Formula & Symmetry & Method & Remark & Formation enthalpy [eV atom⁻¹] & measured \\
\hline
AuNiY$_2$C & P4/mmm & MACE-MPA-0 (machine-learned potential) & - & -0.6 & - \\
Bi$_2$SSe$_2$ & R$\bar{3}$m & r²SCAN+D4 & - & -0.5 & - \\
YSeH & P6$_3$/mmc & PET-OMat-S (machine-learned potential) & - & -1.4 & - \\
BaMoO4 & P21/m & LDA & doubtful: it includes the strain energy of another functional's geometry & -2.8 & BaMoO4 (scheelite, tetragonal, I41/a): formation enthalpy = -1550 kJ/mol (powder, 298.15 K, solution calorimetry) \\
Ti$_2$CaSrO$_6$ & R3 & MACE-MPA-0 (machine-learned potential) & - & -3.2 & - \\
HfInSe & P4/nmm & r2SCAN & - & -0.7 & - \\
PCl$_2$Br & P1 & r²SCAN+D3(BJ) & - & -0.8 & - \\
Hf6CdAg5 & Cmm2 & N12 & - & -0.1 & - \\
In$_3$Zn$_3$La$_3$EuCa$_2$ & Imm2 & PBEsol & - & -0.4 & - \\
RhLaAsO & P4/nmm & vdW-DF-C09 & doubtful: it includes the strain energy of another functional's geometry & -2.0 & - \\
Mg$_2$SrBaSiGe & Imm2 & SCAN & doubtful: it includes the strain energy of another functional's geometry & -0.5 & - \\
Mg$_2$GeO$_4$ & I$\bar{4}$2d & PBEsol & - & -2.3 & - \\
Cu$_2$CaAs$_2$ & P$\bar{3}$m1 & PBEsol & - & -0.4 & - \\
CsCo2P2 & I4/mmm & PBEsol & - & -0.6 & - \\
ScLi$_3$As$_2$ & P$\bar{3}$m1 & HSE06 & - & -1.1 & - \\
TiAgGa2 & P4/mmm & RPA@r²SCAN & - & -0.3 & - \\
Ni$_2$YMgP$_2$ & P$\bar{3}$m1 & optB88-vdW & doubtful: it includes the strain energy of another functional's geometry & -0.9 & - \\
Hf$_2$TiZrO$_8$ & C222 & PBEsol & - & -3.4 & - \\
Ga$_3$Ir$_4$Ge & P4/mmm & r²SCAN-L & - & -0.3 & - \\
Co$_4$Nb$_3$TaGe$_4$ & P$\bar{4}$3m & PBEsol & - & -0.6 & - \\
InPd$_3$Mg$_3$ & R$\bar{3}$m & LDA & - & -0.6 & - \\
NiRhRu$_2$ & P2/m & LDA & - & 0.1 & - \\
InB$_3$As$_2$Sb$_2$ & R3m & HSE06 & - & 0.2 & - \\
Ti4PAsBi2 & P2/m & r2SCAN & - & -0.7 & - \\
Mg2ZrTiN4 & P2/m & PBEsol & - & -1.4 & - \\
PtCo$_5$ & Cmmm & PBEsol & - & 0.0 & - \\
NbRb$_4$O$_4$ & C2/m & r2SCAN & - & -1.8 & - \\
HgPbCl6 & R-3 & r²SCAN+D3(BJ) & - & -0.8 & - \\
BaAs$_2$O$_4$ & R$\bar{3}$m & r²SCAN+D3(BJ) & - & -1.6 & - \\
InNbTi & I4mm & mBEEF & - & -0.1 & - \\
Ba4H4ICl3 & I4mm & r2SCAN & - & -1.7 & - \\
Mn$_2$CaSi$_2$N & I4/mmm & MS2 & not the ground state; doubtful: it includes the strain energy of another functional's geometry & -0.4 & - \\